Computed values

compound	symmetry	system	theory	remark	result	measured
Ag$_2$Ba$_2$CoO$_2$Se$_2$(100) surface	I4/mmm, No. 139	4.0 Å thick film	HSE06	doubtful	electron affinity 2.29 eV	-
ZrTiO$_4$ (zirconium titanate)	I4$_1$md, No. 109	(110) surface plane, 9.4 Å thick film	HSEsol	-	calculated band gap 4.66 eV	bulk ZrTiO4 (alloy, Pbcn): band gap 3.65 eV (diffuse reflectance at room temperature)
YAlC	Cmcm	(110) surface, 6.5 Å film	HISS	-	work function 3.16 eV	-
Mg3Y3RhPd2	P-62m	(10-10) surface, 12.6 Å film	r2SCAN	-	density of states within about 0.2 eV of the Fermi level 0.687 states/eV per atom	-
AsYZr	P4/nmm, No. 129	-	HSE06	-	calculated band gap 0.00 eV	-
La$_2$Rh$_3$Zn(10-10) surface	P6$_3$/mmc, No. 194	14.5 Å thick film	v2-sregTM	-	work function 2.96 eV	-
Au$_3$Bi$_2$Sn$_2$	C2/m, No. 12	Bi-site As (As$_\text{Bi}$), doped with 25% arsenic	PBEsol	-	density of states within about 0.4 eV of the Fermi level 0.417 states/eV per atom	-
B$_3$RhW$_3$	Cmcm, No. 63	neutral interstitial B (B$_\text{i}$), supercell size: 42 atoms, reference: pure elements	PET-OMat-S (machine-learned potential)	-	formation energy 3.10 eV	-
BiSc$_5$Te$_4$	C2/m, No. 12	Te-site Se (Se$_\text{Te}$) (site 1 of 2), site fraction 1/12	r2SCAN+SOC	-	density of states within about 0.4 eV of the Fermi level 0.646 states/eV per atom	-
Al$_2$GaSe$_3$	C2/m, No. 12	-	HSE06+D3	doubtful: the cell may not be fully relaxed	lattice constant a 16.91 Å; lattice constant b 3.735 Å; lattice constant c 9.853 Å; density 3.991 g/cm³; β of the conventional cell 105.3 °	-
CrFeGeRu	R3m, No. 160	Ge-site In (In$_\text{Ge}$), site fraction 1/8	r2SCAN	doubtful	net spin moment of the cell 0.384 μB; largest spin moment on one atom 2.886 μB	-
Ga2Al2AsSb3	Cm	(010) surface, 10.7 Å film	HSE06	-	mean distance to the nearest neighbour 2.547 Å; distance between the film's outermost nuclei 9.213 Å; shortest distance between two atoms 2.422 Å	-
SiW$_2$	I4/mcm, No. 140	neutral Si-site vacancy (V$_\text{Si}$), 24 atoms per supercell	HSE06	-	density of states within about 0.4 eV of the Fermi level 0.440 states/eV per atom	-
AsGa$_3$Sb$_2$	Pmm2, No. 25	neutral As-on-Sb antisite defect (As$_\text{Sb}$) (site 3 of 3), supercell size: 24 atoms, reference: pure elements	HSE06	doubtful: it includes the strain energy of another functional's geometry	formation energy -0.28 eV	-
AgAl$_6$Cu$_2$Ni(11-20) surface	P3m1, No. 156	8.3 Å thick film	PBEsol	-	work function 4.66 eV	-
CsK2OsO4	I-4m2	(100) surface, 16.0 Å film	r2SCAN	-	net magnetic moment 0.12 μB per atom	-